{"compound": "trigonal intermetallic Pt2In3", "space_group": "No. 164", "method": "r2SCAN meta-GGA", "phonon-limited resistivity at 300 K [μΩ cm]": 9.2}
{"compound": "A15 Mo3Ge", "method": "PET-OMAD-S (machine-learned potential)", "Poisson's ratio (Hill average)": 0.278, "longitudinal speed of sound in a polycrystal [km/s]": 6.246, "transverse speed of sound in a polycrystal [km/s]": 3.463, "elastic Debye temperature [K]": 468.2, "expt.": "Debye temperature 510 K (polycrystal, calorimetric, low-temperature specific heat)"}